crystal & symmetry & functional & remark & magnetic moment [μB/atom] & experimental value \\
\hline
Zr$_{3}$Si$_{7}$C$_{7}$N$_{3}$ & P3m1 & DFT (PBE) & - & 0.00 & - \\
Cs2MnI6 & Fm-3m & r2SCAN+U & - & 0.34 & - \\
K$_{2}$MnTe$_{2}$ & I$\bar{4}$2d & r2SCAN+rVV10 & - & 0.00 & - \\
Sc$_{2}$Nb$_{2}$C$_{3}$S & P6$_{3}$/mmc & DFT (r2SCAN) & - & 0.00 & - \\
Y$_{3}$Ir$_{2}$Pt$_{2}$Ga$_{4}$ & Immm & DFT (PBE) & - & 0.00 & - \\
RbErO$_{2}$ & R$\bar{3}$m & DFT (r2SCAN) & 4f moments left out & 0.00 & - \\
potassium hexabromohafnate & I4/m & r2SCAN+rVV10 & - & 0.00 & - \\
Li$_{8}$GdCu & Pmma & DFT (r2SCAN) & the magnetic order is undecided & 0.00 & - \\
Cs2CuCl4 & Pnma & r2SCAN+rVV10 & the magnetic order is undecided & 0.00 & Cs2CuCl4 (tetragonal layered, I4/mmm): saturation moment per atom = 0.1557 μB (in the basal plane, 2 K, SQUID magnetization) \\
CsSbSe$_{3}$ & P$\bar{1}$ & optB86b-vdW & - & 0.00 & - \\
Li$_{2}$Al$_{3}$O$_{5}$ & P$\bar{3}$m1 & DFT (r2SCAN) & - & 0.00 & - \\
La$_{8}$(CN$_{2}$)$_{11}$I$_{2}$ & C2/m & r2SCAN+rVV10 & - & 0.00 & - \\